| compound | symmetry | system | functional | remark | result | experiment |
|---|---|---|---|---|---|---|
| BaPb3 | R-3m | +0.8% biaxial strain in the (0001) plane | DFT-r2SCAN | - | volume per atom 34.6 Å^3/atom | - |
| tetragonal ordered Cd0.2Hg0.8Se | I-4 | -4.5% biaxial strain in the (001) plane, other dimensions held | DFT-r2SCAN | - | energy relative to the unstrained structure 44.83 meV per atom; average of the two in-plane principal stresses (tension taken as positive) -5.895 GPa | - |
| LaLuAl2O6 | P4/mmm | at 3 GPa | DFT-HSE06 | - | volume per atom 10.1 Å^3/atom | - |
| rhombohedral In2Al3AsP4 | R3m | - | DFT-r2SCAN | - | average electron effective mass 0.35 m_e | - |
| hexagonal Fe3Ni | P63/mmc | at 8 GPa | CHGNet 0.3.0 (machine-learned potential) | - | volume per atom 10.1 Å^3/atom | - |
| orthorhombic Sc2Co2Zn | Immm | - | DFT-r2SCAN | - | heat of formation -0.27 eV/atom | - |
| orthorhombic Ti3Ru5Al4 | Pmm2 | - | DFT-PBEsol | - | volume per atom 13.9 Å^3/atom | - |
| cubic perovskite KNbO3 | - | -1% uniaxial strain along [001] | HISS | - | calculated direct gap Eg,dir 4.318 eV; optical transition energy (median) 7.654 eV | - |
| orthorhombic PdSn4 | Ccce | - | MS-PBEl | - | volume per atom 23.9 Å^3/atom | volume 23.55 Å³/atom (diffraction) |
| hexagonal MnWP2 | P63/mmc | - | WC | - | density of states within about 0.2 eV of the Fermi energy 0.499 states/eV per atom; largest atomic spin magnetic moment 1.569 μB | - |
| trigonal SrCaAu2Al2 | P-3m1 | - | DFT-HSE06 | doubtful: it includes the strain energy of another functional's geometry | heat of formation -0.59 eV/atom | - |
| cubic Hf3InN | Pm-3m | - | PET-OMAD-S (machine-learned potential) | - | Hill-averaged shear modulus GH 54.26 GPa; Young's modulus (Voigt–Reuss–Hill average) 145.0 GPa; elastic modulus C11 238.1 GPa; elastic modulus C12 102.5 GPa; elastic modulus C44 46.71 GPa; VRH Poisson's ratio 0.336 | - |
| monoclinic CsMgAlP2 | C2/m | - | PET-MAD-S 1.6 (machine-learned potential) | - | lowest optical-branch frequency at the BZ center (negative for an imaginary mode) 40.38 cm^-1 | - |
| Ni7Ag4 | C2/m | - | DFT-PBEsol | - | volume per atom 12.7 Å^3/atom | - |
| HfTi3C2N2 | Pmmm | -0.5% biaxial strain in the (001) plane | MACE-MPA-0 (machine-learned potential) | - | energy relative to the unstrained structure 1.006 meV per atom; average of the two in-plane principal stresses (tension taken as positive) -3.114 GPa | - |
| ZnY2Cu2 | P4/mbm | - | PET-OMat-S (machine-learned potential) | without LO-TO splitting | highest-frequency Γ mode without LO–TO splitting 212 cm^-1 | - |
| hexagonal Y2Co6Al3B | P-6m2 | -2% uniaxial strain along [0001] | DFT-HSE06 | - | density of states within about 0.4 eV of the Fermi energy 0.298 states/eV per atom; largest atomic spin magnetic moment 1.772 μB | - |
| trigonal Ti3TaAl2N2 | P-3m1 | -0.5% uniaxial strain along [11-20] | DFT-r2SCAN | - | unit-cell edge length a 2.970 Å; lattice parameter c 27.76 Å; calculated density 6.388 g/cm3; average nearest-neighbor distance ⟨dNN⟩ 2.284 Å; minimum first-shell distance around Al 2.815 Å; d_max from Al to its first coordination shell 2.970 Å | - |
| trigonal Ta3TiC2Pb2 | P3m1 | - | PET-OMat-S (machine-learned potential) | - | lowest optical-branch frequency at the BZ center (negative for an imaginary mode) 41.11 cm^-1 | - |
| GeBiTe3 | P-31m | - | MACE-MPA-0+D3(BJ) (machine-learned potential) | - | volume per atom 32.4 Å^3/atom | - |
| double perovskite Ca2LaNbO6 | - | - | PET-MAD-S 1.6 (machine-learned potential) | - | volume per atom 13.9 Å^3/atom | - |
| monoclinic Pb2Sn2MgCdTe6 | C2 | - | PET-OMAD-S (machine-learned potential) | - | heat of formation -0.39 eV/atom | - |
| rhombohedral Se | R-3 | at 1.5 GPa | DD-r2SCANH | - | calculated bandgap energy 1.95 eV | Se (rhombohedral (Se6 rings), R-3) at ambient pressure: band gap 1.9 eV |
| rhombohedral PbCd3Te4 | R3m | - | DFT-r2SCAN | - | calculated direct gap Eg,dir 1.364 eV | - |
| trigonal Ba3MnSb2O6 | P-3m1 | at 3 GPa | PBEsol+SOC | - | density of states within about 0.4 eV of the Fermi energy 0.198 states/eV per atom; largest atomic spin magnetic moment 4.142 μB; magnitude of the largest atomic orbital magnetic moment 0.005 μB | - |
| cubic ordered CuI0.75Cl0.25 | P-43m | -1.5% biaxial strain in the (001) plane | DFT (LDA) | - | calculated bandgap energy 0.77 eV | - |
| tetragonal Ti5In2Sn | I4/mmm | - | DFT-r2SCAN | - | calculated bandgap energy 0.00 eV | - |
| tetragonal AgCo4 | I4/m | -1.5% biaxial strain in the (001) plane | DFT-r2SCAN | - | magnetic moment per atom 1.46 μB/atom | - |
| cubic Fr2PtF6 | Fm-3m | on the lattice of Fr2NiF6 | MN12-SX | - | absorption edge at α = 10 μm⁻¹ 7.659 eV; power reflection coefficient at 589 nm 4.772 %; index of refraction at 589 nm 1.559; extinction coefficient at 589 nm 0.000; index of refraction at 193 nm 1.744; extinction coefficient at 193 nm 0.000 | - |
| H-type La2Si2O7 | - | - | DFT-HSE06 | - | calculated direct gap Eg,dir 6.892 eV | - |
| trigonal LaFeN2 | P3121 | - | OFR2 | - | magnetic moment per atom 0.38 μB/atom | - |
| triclinic C20H16Br2 | P-1 | at 1.5 GPa | rVV10 | - | volume per atom 9.4 Å^3/atom | C20H16Br2 (P-1) at ambient pressure: volume 10.60 Å³/atom (133 K, diffraction) |